Simulation summary

We ran MS-B86bl on the Ba-Pd-Au compound BaPd3Au2 (space group P6/mmm) and found that its density of states within about 0.2 eV of the Fermi level is 0.689 states/eV per atom.
We ran HSE06 on FeB2 (iron boride) (space group Pmmn) (on the lattice of RuB2) and found that its lowest optical phonon at the zone centre (negative if imaginary) is 215.3 cm⁻¹.
We ran PBEsol on CaMgSn (space group P63mc) and found that its volume is 26 Å³ per atom. Experimentally, CaMgSn (Pnma) has a volume of 26.68 Å³/atom (diffraction).
When the W-Ru-Zn compound WRu2Zn (space group Fm-3m) (at 5 GPa) is calculated with vdW-DF3-opt1, the density of states within about 0.2 eV of the Fermi level is 0.157 states/eV per atom and the mean Fermi velocity is 5.218 10⁵ m/s.
When the Nb-Pt-Al compound NbPtAl (space group F-43m) is calculated with PBEsol, the bulk modulus is 179 GPa.
We ran PBEsol on the Ta-Cr compound Ta4Cr (space group I4/m) and found that its volume is 16 Å³ per atom.
We ran AFQMC on SrF2 (strontium fluoride) (space group P42/mnm) and found that its cohesive energy is 5.224 eV/atom. Experiment gives SrF2 (Fm-3m) a cohesive energy of 368.3 kcal/mol.
We ran HSE06 on TlKSeS (space group Ima2) (+1.5% uniaxial strain along [010]) and found that its calculated band gap is 2.1 eV.